DFT results

| crystal | space group | functional | average volume per atom [A^3/atom] | lab value |
|---|---|---|---|---|
| Zn₂SnGeN₄ | Pc | DFT (PBE) | 12.8 | - |
| SnPbZrTiO₆ | Pmm2 | r2SCAN meta-GGA | 13.7 | - |
| Ge6SnSi | Pm | RPBE | 26.3 | - |
| Al | C2/m | MEAM (force field) | 16.5 | Al (Fm-3m): volume 16.60 Å³/atom (diffraction) |